Simulation summary

At the PBE level, BaCoOSe (Cmcm) shows a density of states within about 0.2 eV of the Fermi level of 0.526 states/eV per atom, a spin polarisation near the Fermi level of -76.37 % and a largest spin moment on one atom of 2.151 μB.
At the r2SCAN level, monoclinic W2GaCuO8 (C2/c, #15) (-1% equibiaxial strain in (100)) shows a mean electron effective mass of 1.78 electron masses.
According to PET-OMat-S (machine-learned potential), tetragonal Al2CuNi (P4/mmm, #123) (+1% strain applied along the [001] axis) has an energy relative to the unstrained cell of 0.231 meV/atom and a uniaxial stress, positive in tension of 0.569 GPa.
At the PET-MAD-S 1.6 (machine-learned potential) level, eta-Sn4Au (Ccce, #68) shows a volume of 26 Å³ per atom. Experimentally, Sn4Au (Aea2) has a volume of 24.84 Å³/atom (diffraction).
According to MACE-MPA-0 (machine-learned potential), orthorhombic PtTiSi (Pnma, #62) (-1.2% equibiaxial strain in (100)) has a volume of 15 Å³ per atom.
At the r2SCAN level, body-centered cubic nickel shows a calculated band gap of 0.0 eV. In the lab, Ni (Fm-3m) shows a band gap of 0 eV (a metal, no gap).
At the PBE level, Cu2InAlO4 (P-3m1) (+1.6% biaxial strain in the (0001) plane, other dimensions held) (remark: doubtful) shows a hole mass (harmonic mean over directions) of 3.179 m_e.
At the PBE level, hexagonal AgNa2SbO4 (P-6m2, #187) shows a formation energy of -1.0 eV per atom.
At the PBEsol level, monoclinic CrNb3N4 (C2/m, #12) (remark: not the ground state) shows a density of states within about 0.2 eV of the Fermi level of 0.527 states/eV per atom, a spin polarisation near the Fermi level of 22.86 % and a largest spin moment on one atom of 1.928 μB.
According to MACE-MPA-0 (machine-learned potential), Mn4CoP (P4/mcc) has a volume of 11 Å³ per atom.
According to LDA, rhombohedral ordered Si2.5Ge0.5C2 (R3m, #160) has a volume of 12 Å³ per atom.
According to MACE-MPA-0 (machine-learned potential), monoclinic InLuSi2O7 (C2, #5) (remark: without LO-TO splitting) has a highest zone-center phonon frequency of 1076 cm⁻¹.
At the PBE level, tetragonal Fe2VTi (P4/mmm, #123) (+2% equibiaxial strain in (001)) shows a net magnetic moment of 0.2 μB per atom.
At the r2SCAN level, CdZnS2 (Ima2) (-4.5% biaxial strain in the (100) plane) shows a hole mass (harmonic mean over directions) of 0.453 m_e, an energy relative to the unstrained cell of 31.66 meV/atom and a mean in-plane stress, positive in tension of -4.757 GPa.
According to PBE+U, EuAu4Sn2 (I4/mcm) has a net magnetic moment of 1.0 μB per atom.
According to CHGNet 0.3.0 (machine-learned potential), trigonal Rb2SnF6 (rubidium hexafluorostannate(IV)) (P-3m1, #164) has a volume of 19 Å³ per atom.
At the RPBE+D3 level, Ga2AlAs3 (P63mc) shows a hole mass (harmonic mean over directions) of 0.129 m_e.
According to r2SCAN, wurtzite aluminium arsenide (P6_3mc, #186) has a density of 3.697 g/cm³, a mean distance to the nearest neighbour of 2.456 Å, a lattice constant a of 4.005 Å, a lattice constant c of 6.589 Å and a mean distance from the Al site to its 4 nearest neighbours of 2.459 Å. In the lab, AlAs (cubic, F-43m) shows a density of 3.76 g/cm³ (300 K).
At the PBE level, cubic ordered NaI0.75Cl0.25 (Pm-3m, #221) shows a mean electron effective mass of 0.31 electron masses.
At the PBEsol level, RuCo3GeSi3 (R3) (at 7.5 GPa) shows a volume of 11 Å³ per atom.
According to PBEsol, cubic LaGaO3 (lanthanum gallium oxide) (Pm-3m, #221) (at p = 4 GPa) has a calculated smallest direct gap of 3.588 eV. As measured, LaGaO3 (orthorhombic perovskite, Pnma) at ambient pressure has a band gap of 4.4 eV.
According to r2SCAN, InGaAsSb (Pmm2) (+2.4% biaxial strain in the (100) plane) has an energy relative to the unstrained cell of 11.87 meV/atom and a mean in-plane stress, positive in tension of 2.679 GPa.
According to LDA, monoclinic AlGaIn2O6 (Cm, #8) has a hole mass (harmonic mean over directions) of 2.629 m_e.
According to PBE, a freestanding sheet of PtSe2 (platinum(IV) selenide) (constrained to the PtS2 lattice) has a calculated smallest direct gap of 1.318 eV.
According to MACE-MPA-0 (machine-learned potential), orthorhombic TaSiCSn (Pmn2_1, #31) (remark: doubtful: it relaxed to a cell whose proportions differ from the given one's by over 8%) has a formation energy of 0.2 eV per atom.
At the r2SCAN level, monoclinic Co4Y2Ca6O15 (C2, #5) shows a net magnetic moment of 0.0 μB per atom.
According to LDA, Janus SnSSe (+1.5% equibiaxial strain in (0001), other strain components zero) has a hole mass (harmonic mean over directions) of 0.501 m_e, an energy relative to the unstrained cell of 4.438 meV/atom and a mean in-plane stress, positive in tension of 2.205 GPa.
According to PBE, tetragonal ordered CsBr0.5I0.5 (P4/mmm, #123) has an elastic constant C33 of 23.95 GPa and an elastic constant C44 of 3.71 GPa.
At the MACE-MPA-0 (machine-learned potential) level, cubic PtGeAs (F-43m, #216) shows a bulk modulus of 120 GPa.
At the PBEsol level, Cr2HfCN2 (I4/mmm) (remark: not the ground state) shows a density of states within about 0.2 eV of the Fermi level of 0.659 states/eV per atom, a spin polarisation near the Fermi level of 60.14 % and a largest spin moment on one atom of 2.347 μB.
At the PBEsol level, NaLiZrMoO6 (R3) (on the lattice of NaLiTiMoO6) shows a static dielectric constant of 43.
At the LDA level, MoRu2Ir2Al4 (P3m1) shows a density of states within about 0.2 eV of the Fermi level of 0.764 states/eV per atom.